With DD-RSH-CAM, we obtain for rhombohedral As2Ga2In5P5 [R3m] a calculated lowest direct bandgap of 0.890 eV.
Calculations on half-Heusler IrSbZr (with the lattice vectors of ZrIrBi) with HSE06 hybrid DFT yield a calculated lowest direct bandgap of 1.922 eV. When unstrained IrSbZr (F-43m) is measured, the smallest direct gap is 1.9 eV (powder, diffuse reflectance).
Calculations on tetragonal As5Ga4In [I-4m2] with HSEsol yield a calculated lowest direct bandgap of 0.964 eV. As measured, Ga0.8In0.2As (alloy, F-43m) has a band gap of 1.13 eV (film, 300 K, direct, epitaxial single crystal on (100) GaAs, n = 1e17 to 1e18 cm-3, electroreflectance).
Calculations on rhombohedral Mg2Pb3S3Se2 [R-3m] (under biaxial strain of -1% in the (10-10) plane) with HSE06 hybrid DFT yield a calculated lowest direct bandgap of 1.322 eV, a strain energy per atom of 1.568 meV per atom and a half-trace of the in-plane stress tensor (compression negative) of -1.056 GPa.
With HISS, we obtain for monoclinic Al2Ga3N4P [Cm] (under biaxial strain of -2% in the (010) plane) a calculated lowest direct bandgap of 2.344 eV, a strain energy per atom of 12.39 meV per atom and a half-trace of the in-plane stress tensor (compression negative) of -8.290 GPa.
Calculations on rhombohedral Mg4SeTe3 [R3m] ((0001) plane strained biaxially by -2.4%, remaining dimensions unchanged) with DFT (PBEsol) yield a calculated lowest direct bandgap of 1.932 eV.
Calculations on diamond (C) with HSE06 hybrid DFT yield a calculated lowest direct bandgap of 6.997 eV. When C (Fd-3m) is measured, the smallest direct gap is 7.5 eV (diamond, approximate).
Calculations on tetragonal Na2O4PTl [I-42m] with DD-r2SCANH yield a calculated lowest direct bandgap of 6.095 eV.
With HSE06 hybrid DFT, we obtain for trigonal Al3InSb4 [P3m1] a calculated lowest direct bandgap of 1.207 eV.
With HSE06 hybrid DFT, we obtain for rhombohedral KNaO [R3m] a calculated lowest direct bandgap of 2.961 eV.
With HSE06 hybrid DFT, we obtain for ScGaAlN3 [P3m1] (+1.5% biaxial strain in the (0001) plane) a calculated lowest direct bandgap of 3.410 eV.
With r2SCAN meta-GGA, we obtain for InGa2P2As [I-4m2] a calculated lowest direct bandgap of 1.171 eV.